DFT results

crystal, symmetry, case, method, remark, result, measured
antiperovskite K3OCl, -, -, PBEsol+D3(BJ), -, min. optical phonon freq. at Γ (imag. as negative) 18.67 cm-1; optical anisotropy Δn (n_e − n_o) 0.000, -
orthorhombic NaLiGe2, Imm2, -, GGA-PBEsol, -, atomic volume 25.7 Å3/atom, -
tetragonal NiAl2, I4/mmm, "(001) biaxial strain, ε = -0.5%", GGA-PBEsol, -, calculated band gap E_g 0.00 eV, -
orthorhombic AgTa3O8, Pmmn, -, SevenNet-l3i5 (machine-learned potential), -, Voigt–Reuss–Hill shear modulus 18.67 GPa; VRH-averaged elastic modulus E 51.35 GPa; Poisson's ratio (Hill) 0.375; longitudinal wave speed c_L in a polycrystal 3.563 km/s; transverse elastic wave velocity in the polycrystal 1.594 km/s; θ_D from elastic constants 218.7 K, -
monoclinic Nd2NiPtO6, P2_1/c, -, PBE+U, -, ΔH_f -2.51 eV per atom, -
rhombohedral LaYSc2O6, R32, at p = 4 GPa, SevenNet-0 (machine-learned potential), -, atomic volume 12.9 Å3/atom, -
rhombohedral GeSe, R3m, -, PET-MAD-S 1.6 (machine-learned potential), doubtful: it relaxed to a cell whose proportions differ from the given one's by over 8%; without LO-TO splitting, top zone-centre optical mode 173 cm-1, "GeSe (gamma, hexagonal layered, P63mc): highest zone-centre phonon = 269 cm⁻¹ (Raman spectroscopy)"
monoclinic Ru2GeSi, P2_1, -, GGA-PBEsol, -, atomic volume 13.5 Å3/atom, -
trigonal LaYO3, P3m1, at p = 5 GPa, GGA-PBEsol, -, static k value 19.3, "LaYO3 (Pnma): static permittivity = 29 (film, La2O3 and Y2O3 combined 1:1)"
hexagonal WMoS4, P-6m2, "(0001) biaxial strain, ε = -2%", GFN1-xTB (tight binding), doubtful: it relaxed to a cell whose proportions differ from the given one's by over 8%, calculated band gap E_g 1.37 eV, "unstrained WMoS4 (alloy, P63/mmc): band gap = 1.4 eV (photoluminescence at ambient conditions)"
orthorhombic Cd4ZnTe5, Imm2, "(001) biaxial strain, ε = -3%", GGA-PBE, -, cell parameter a 4.473 Å; b-axis lattice constant 22.41 Å; cell length c 6.772 Å; density ρ 5.642 g/cc; average nearest-neighbor distance 2.770 Å; shortest Cd nearest-neighbour distance 2.832 Å, -
orthorhombic AgNiTiO4, Imma, -, PBE+U, -, magnetic moment 0.14 μB/atom, -
theta-Al2O3, C2/m, -1.2% uniaxial strain parallel to [001], rigid-ion Morse (force field), -, ΔE vs. the undeformed cell 0.948 meV atom⁻¹; uniaxial stress σ (positive in tension) -2.830 GPa, -
B32 LiAl, -, at p = 7.5 GPa, r²SCAN, -, density of electronic states g(E) within roughly 0.2 eV on either side of the Fermi level 0.120 states/eV per atom; melting point 1354 K, LiAl (Fd-3m) at ambient pressure: melting point = 973 K
zinc-blende BAs, -, -, GFN1-xTB (tight binding), -, Voigt–Reuss–Hill shear modulus 129.0 GPa; VRH-averaged elastic modulus E 304.2 GPa; second-order elastic constant C11 289.8 GPa; second-order elastic constant C12 91.95 GPa; second-order elastic constant C44 154.1 GPa, "shear modulus = 128 GPa (zinc blende, single crystal, from measured elastic constants), Young's modulus = 388 GPa (cubic, single crystal), C11 = 285 GPa (cubic, single crystal, 298 K), C12 = 76 GPa (single crystal, 295 K, picosecond interferometry), C44 = 149 GPa (cubic, single crystal, 298 K)"
trigonal Mg2ZnO3, P-3m1, "(0001) biaxial strain, ε = -2.4%", GGA-PBEsol, -, cell parameter a 2.925 Å; cell length c 7.402 Å; density ρ 4.905 g/cc; average nearest-neighbor distance 2.081 Å; shortest Zn nearest-neighbour distance 2.119 Å; longest Zn–neighbour distance in the first coordination sphere 2.119 Å, -